Computed values

Calculations on WMoO₆ (R3m) ((0001) plane strained biaxially by -1.5%) with DFT (PBEsol) yield an energy relative to the unstrained structure of 4.759 meV per atom and an avg. in-plane stress (+ = tension) of -3.579 GPa.

Calculations on Ba4Ta2O9 (P63/m) (-1.2% uniaxial strain along [1-100]) with PET-MAD-S 1.6 (machine-learned potential) yield a mean atomic volume of 18 Å^3/atom. In experiments on unstrained Ba4Ta2O9 (P63/m), the volume is 17.83 Å³/atom (diffraction).

With PET-OMat-S (machine-learned potential), we obtain for Sr2CuPd3P4 (P-4m2) (+3% biaxial strain in the (001) plane, other dimensions held) an energy relative to the unstrained structure of 18.82 meV per atom and an avg. in-plane stress (+ = tension) of 5.190 GPa.

Calculations on Y₂NiGe₃ (P6/mmm) ((112̄0) plane strained biaxially by -3%) with DFT (PBEsol) yield a DOS within ~0.4 eV of EF of 0.394 states/eV per atom, an energy relative to the unstrained structure of 22.18 meV per atom and an avg. in-plane stress (+ = tension) of -6.380 GPa.

With rVV10, we obtain for C₈H₉N₃O₂S₂ (P1̄) a calculated direct band gap of 2.527 eV.

With r2SCAN meta-GGA, we obtain for Ge10Sn3SiC2 (Cm) (+1.2% uniaxial strain along [010]) a mean atomic volume of 22 Å^3/atom.

Calculations on Ba₄Zn₂Al (R3̄m) with HSE06 hybrid DFT yield a DOS within ~0.2 eV of EF of 0.742 states/eV per atom, a G_VRH of 10.33 GPa, an E_Hill of 25.24 GPa, a C11 of 30.35 GPa, a C12 of 12.26 GPa and a C13 of 5.80 GPa.

Calculations on Co₃PtNi₂ (P2/m) with PBEsol+DMFT yield a maximum dynamically screened moment of a d shell in the paramagnetic state of 1.222 μ_B, an instantaneous d-shell moment (maximum over sites) of 1.754 μ_B and a quasiparticle mass enhancement of 2.776.

With MACE-MPA-0 (machine-learned potential), we obtain for MgAlInGeO6 (R3) (remark: without LO-TO splitting) an ω_max(Γ) of 659 cm^-1.

With r2SCAN meta-GGA, we obtain for Ta₂Co (I4/mcm) ((110) plane strained biaxially by +2%) an energy relative to the unstrained structure of 10.86 meV per atom and an avg. in-plane stress (+ = tension) of 5.301 GPa.

With DFT (PBEsol), we obtain for Ti3MoSe6 (R-3) (on the lattice of Zr3MoSe6) a DOS within ~0.2 eV of EF of 0.680 states/eV per atom, a degree of spin polarisation around EF of -11.98 % and a largest atomic spin magnetic moment of 1.167 μ_B.

With evGW0@r²SCAN, we obtain for AgAuCl4 (C2/m) (+1.5% uniaxial strain along [001]) a calculated direct band gap of 3.414 eV.

Calculations on Pb₂CdS₂Se (Imm2) (shear strain of +0.75% between the [001] and [100] directions) with GLLB-SC yield a direction-averaged hole mass mh (harmonic mean) of 0.290 m₀.

Calculations on GaAl₄PAs₄ (R3m) with r2SCAN meta-GGA yield a direction-averaged hole mass mh (harmonic mean) of 0.260 m₀.

With AM05, we obtain for Cd₄SSe₂Te (I4̄2m) a C13 of 46.75 GPa, a C33 of 62.52 GPa, a C44 of 21.82 GPa, a Poisson's ratio (Voigt–Reuss–Hill average) of 0.372, a polycrystalline longitudinal elastic wave velocity vl of 3.589 km s⁻¹ and a polycrystalline transverse sound velocity of 1.622 km s⁻¹.

Calculations on HfIrPd (Cmcm) with SevenNet-0 (machine-learned potential) (remark: doubtful: it relaxed to a cell whose proportions differ from the given one's by over 8%) yield a mean atomic volume of 17 Å^3/atom.